Computed values

- SrZn(CO3)2 (R-3): r2SCAN+rVV10 volumetric mass density 3.98 g cm⁻³, energy relative to the most stable decomposition products 28 meV/atom, cohesive energy E_c 5.65 eV per atom
- La₂SrO₄ (Fd-3m, cubic), (111) facet: DFT (r2SCAN) surface energy per unit area 1.04 J/m²
- CoP₃ skutterudite, compare: elements: DFT (PBEsol) V_0 (PBEsol) 13.93 Å3/atom, PBEsol formation energy -0.626 eV per atom; vs observed: volume = 14.33 Å³/atom (diffraction), formation enthalpy = -64 kcal/mol (298 K)
- Ga₂Ta₃Hf (Fmm2, orthorhombic), (110) facet: DFT (r2SCAN) surface energy per unit area 2.40 J/m²
- PtSi₃P₂ (P1, triclinic): hybrid DFT (HSE06) formation energy per atom -0.49 eV per atom
- AgNaAs (Imm2, orthorhombic): DFT (r2SCAN) volumetric mass density 5.61 g cm⁻³, energy relative to the most stable decomposition products 43 meV/atom, cohesive energy E_c 2.57 eV per atom, DOS at the Fermi level 0.18 per eV per atom
- CaIrO3-type Al2O3 (Cmcm): hybrid DFT (HSE06) calculated smallest direct gap 6.49 eV; vs observed: Al2O3 (α (sapphire), R-3c): band gap = 8.8 eV
- SnLi₂Cl₆ (P-31m, trigonal): AFQMC on cohesion (against r2SCAN+rVV10) auxiliary-field quantum Monte Carlo correction to the cohesive energy -0.02 eV per atom
- AlMn₈ (Fmmm, orthorhombic): DFT (r2SCAN) maximum atomic magnetic moment μ_max 3.73 μ_B, magnetization 0.00 T, abs((N_↑ − N_↓)/(N_↑ + N_↓)) at E_F 0.00 %, energy of the lowest non-ferromagnetic order relative to the ferromagnetic state -183 meV per magnetic atom
- Ti₇MnSr₇BaO₂₄ (R3m, rhombohedral): DFT (r2SCAN) volumetric mass density 5.31 g cm⁻³, energy relative to the most stable decomposition products 8 meV/atom, cohesive energy E_c 6.31 eV per atom
- NbCoSr₄O₈ (Cmmm, orthorhombic): DFT (r2SCAN) calculated band gap E_g 1.61 eV
- Al₂ZnGeN₄ (I-42m, tetragonal): hybrid DFT (HSE06) calculated band gap E_g 4.27 eV
- C₂F₆ (C2/m, monoclinic), (10-1) facet: r2SCAN+D4 surface energy per unit area 0.07 J/m²
- Co₄ScGe₆ (I-42m, tetragonal), (001) facet, NSP calculation: DFT (r2SCAN) work function 5.07 eV
- Nb₂ZnSr₃O₉ (P-3m1, trigonal), (01-12) facet: DFT (r2SCAN) VBM depth below vacuum 5.81 eV
- Ti2VO4 (C2/m), start: HSE06: spin-polarised G0W0@HSE06 (with PBEsol+U's spin-orbit coupling added) QP band gap E_g (G0W0/HSE06, with SOC) 2.36 eV, energy separation between spin-up and spin-down conduction band minima from one-shot GW on HSE06 with spin-orbit interaction 0.00 eV, energy of the lowest unoccupied d state above the CBM (G0W0 on HSE06, with SOC) 0.00 eV
- InPd₈ (I4/mmm, tetragonal), (301) facet: DFT (r2SCAN) work function 5.03 eV
- GaCd₂AgTe₄ (I-42m, tetragonal): hybrid DFT (HSE06) calculated smallest direct gap 1.41 eV
- Mg₂SrP₂ (P-3m1, trigonal): r2SCAN+rVV10 formation energy per atom -1.16 eV per atom
- TiSn(BO3)2 (R-3): DFT (r2SCAN) bulk modulus B 121 GPa
- A15 IrTi₃, (111) facet: DFT (r2SCAN) work function 3.57 eV
- SrGd2O4 (Pnma): hybrid DFT (HSE06) calculated band gap E_g 5.07 eV
- LiYS2 (R-3m): r2SCAN+rVV10 volumetric mass density 3.30 g cm⁻³, energy relative to the most stable decomposition products -51 meV/atom, cohesive energy E_c 5.17 eV per atom
- half-Heusler NiYSb, (210) facet, NSP calculation: DFT (r2SCAN) surface energy per unit area 1.42 J/m²